Task: estimate the hybrid DFT (HSE06) result for cubic Cs3SeO4F (P-43m, #215).
Answer: calculated band gap 5.9 eV

Task: estimate the hybrid DFT (HSE06) result for Ba3Hf2O7 (I4/mmm).
Answer: calculated band gap 5.2 eV

Q: What does rVV10 give for rhombohedral LiGeAs (R-3m, #166) (on the lattice of LiSnAs)?
A: The calculated band gap is 0.0 eV.

Task: estimate the HSEsol result for monoclinic BiGaO3 (Cm, #8).
Answer: calculated band gap 3.3 eV

Q: What does hybrid DFT (HSE06) give for tetragonal ordered Mg0.5Cd0.5PbP2 (I-4, #82)?
A: The calculated band gap is 0.6 eV.

Task: estimate the HSEsol result for wolframite-type nickel(II) molybdate (P2/c, #13) (+2.4% uniaxial strain along [100]) (remark: not the ground state).
Answer: calculated band gap 2.9 eV
Measurements on unstrained NiMoO4 (P2/c) find a band gap of 1.7 eV (polycrystal, 295 K, optical reflectance edge).

Task: estimate the hybrid DFT (HSE06) result for L21 HfRu2Sn (remark: doubtful).
Answer: calculated band gap 0.4 eV

Q: What does B3PW91 give for CaV2O6 (C2/m)?
A: The calculated band gap is 4.7 eV.

Task: estimate the hybrid DFT (HSE06) result for monoclinic Cs2KInBr3Cl (Pm, #6).
Answer: calculated band gap 3.8 eV

Task: estimate the evGW0@r2SCAN result for ZrSn2S3Se3 (P3m1) (+1.5% uniaxial strain along [11-20], other dimensions held).
Answer: calculated band gap 1.5 eV

Task: estimate the SCAN result for Cu2CdSiTe2S2 (Fmm2).
Answer: calculated band gap 0.6 eV

Q: What does DFT (LDA) give for trigonal BaLaCu2Sb2 (P-3m1, #164)?
A: The calculated band gap is 0.0 eV.

Task: estimate the hybrid DFT (HSE06) result for tetragonal HfPb2SiO8 (I-4m2, #119).
Answer: calculated band gap 2.3 eV

Task: estimate the evGW0@r2SCAN result for monoclinic ordered Ba0.5Ca0.5AgAs (C2/m, #12).
Answer: calculated band gap 0.3 eV

Task: estimate the rev-vdW-DF2 result for monoclinic Na2Ag3Br5 (C2/m, #12).
Answer: calculated band gap 1.4 eV

Q: What does DD-RSH-CAM give for cubic CuGaC4N4 (P-43m, #215) (+0.75% uniaxial strain along [111])?
A: The calculated band gap is 7.4 eV.

Task: estimate the GW (G₀W₀@r2SCAN) result for cubic Ba2MgSeO6 (Fm-3m, #225).
Answer: calculated band gap 3.4 eV

Task: estimate the DFT (PBEsol) result for orthorhombic Y2PtP (Amm2, #38) (on the lattice of Ca2PtP).
Answer: calculated band gap 0.0 eV

Task: estimate the HISS result for HfSnSe2Te2 (P-3m1).
Answer: calculated band gap 0.0 eV

Task: estimate the vdW-DF3-opt2 result for monoclinic ordered In0.25Ga0.75P0.5As0.5 (Pm, #6).
Answer: calculated band gap 0.2 eV

Task: estimate the vdW-DF3-opt1 result for hexagonal Sc2PBi (P63/mmc, #194) (at 1 GPa).
Answer: calculated band gap 0.0 eV

Task: estimate the B3LYP result for Sn3S4Se2 (C2/m).
Answer: calculated band gap 1.9 eV

Q: What does hybrid DFT (HSE06) give for monoclinic CaCdAl8O14 (C2, #5) (-0.75% uniaxial strain along [010])?
A: The calculated band gap is 5.2 eV.

Q: What does PBEsol+SOC give for monoclinic Rh2Co3Ni (C2/m, #12) (+2% uniaxial strain along [001])?
A: The calculated band gap is 0.0 eV.

Task: estimate the DFT (r2SCAN) result for tetragonal PtMn (P4/mmm, #123) (+1.5% biaxial strain in the (110) plane).
Answer: calculated band gap 0.0 eV
In the lab, unstrained PtMn (P4/mmm) shows a band gap of 0 eV (metallic, no gap).

Q: What does hybrid DFT (HSE06) give for Ba2PtSe (R-3m)?
A: The calculated band gap is 2.1 eV.

Q: What does LDA (VWN) give for Al2CO (P-4m2)?
A: The calculated band gap is 0.9 eV.

Task: estimate the optB86b-vdW result for rhombohedral ZnTlAsSe (R3m, #160) (on the lattice of ZnInAsSe).
Answer: calculated band gap 0.0 eV

Q: What does HLE17 give for rhombohedral Y6MoO12 (R-3, #148) (-1.5% uniaxial strain along [11-20])?
A: The calculated band gap is 2.3 eV.

Task: estimate the DFT (r2SCAN) result for rhombohedral CdMoF6 (R-3, #148) (on the lattice of ZnMoF6).
Answer: calculated band gap 0.5 eV

Task: estimate the DFT (PBEsol) result for rhombohedral PdNi2Ge4 (R-3m, #166) (+4.5% biaxial strain in the (0001) plane, other dimensions held).
Answer: calculated band gap 0.0 eV

Q: What does DFT (PBEsol) give for monoclinic ordered Ba0.5Sr0.5ScSe3 (Cm, #8)?
A: The calculated band gap is 1.5 eV.